Computed values

We ran r2SCAN meta-GGA on the (010) surface of Zn2Ge3O8 in Cmc21 and found that its surface energy per unit area is 1.2 J/m². When Ba26TmO26N in Fm-3m is calculated with r2SCAN0 (remark: 4f moments left out), the magnetic moment is 0.0 μ_B/atom. We ran r2SCAN+rVV10 on the (110) surface plane of cubic zinc telluride and found that its valence band maximum below the vacuum level is 5.4 eV. In the lab, the (110) surface of ZnTe (F-43m) shows an ionisation energy of 5.75 eV ((110) face). When Na2ThOs4Si2P2 in I4/mmm is calculated with r2SCAN meta-GGA, the incompressibility is 113 GPa. We ran r2SCAN+U on monoclinic Bi$_{23}$Cu$_8$CmO$_{48}$ in C2 and found that its crystallographic density D$_x$ is 8.76 g/cc and its formation energy with respect to competing phases is 76 meV atom⁻¹. When monoclinic Ru$_7$Nb$_3$O$_{20}$ in P2$_1$/m is calculated with r2SCAN meta-GGA, the formation energy per atom is -1.7 eV per atom. We ran r2SCAN meta-GGA on the (110) surface plane of cubic TiRuTe in F$\bar{4}$3m (remark: on (110), next to Ru and Ti) and found that its CH$_4$ dissociated-state energy with the fragments next to each other (r2SCAN meta-GGA) is -0.24 eV. When AlZr3Si2Se3 in Pmmn is calculated with r2SCAN meta-GGA, the calculated VBM–CBM gap is 0.0 eV. When orthorhombic PbSnTe$_3$ in Pnma is calculated with r2SCAN+rVV10, the incompressibility is 20 GPa. When wurtzite cadmium monosulfide is calculated with r2SCAN+rVV10, the volume per atom is 25 Å³/atom. Measurements on it find a volume of 25.12 Å³/atom (diffraction). We ran the study of a defect (r2SCAN+rVV10, along one configuration coordinate) on Sb$_{Te}$ in rhombohedral In$_7$Te$_{10}$ in R32 and found that its Huang-Rhys factor of the defect is 16.6 and its acceptor-related photoluminescence bandwidth (room temperature) is 0.26 eV. We ran DFT (PBEsol) on trigonal LuCuS$_2$ in P3m1 and found that its crystallographic density D$_x$ is 6.71 g/cc and its formation energy with respect to competing phases is -22 meV atom⁻¹. We ran r2SCAN+rVV10 on orthorhombic Li$_3$Ba$_3$Sm$_2$ScO$_9$ in C222$_1$ and found that its shear modulus μ is 49 GPa and its E-modulus is 127 GPa. When triclinic KSc$_{17}$Se$_{25}$ in P1 is calculated with r2SCAN meta-GGA, the magnetic moment is 0.0 μ_B/atom. When orthorhombic Li$_2$BaSi in Pmmn is calculated with r2SCAN+rVV10, the incompressibility is 29 GPa. We ran a hybrid's calculation of manganese's light (HSE06 ΔSCF on r2SCAN+U's structure, scaled to measurement) on tetragonal CaCdW$_2$O$_8$ in I$\bar{4}$ and found that its Mn²⁺ photoluminescence (PL) energy is 2.33 eV.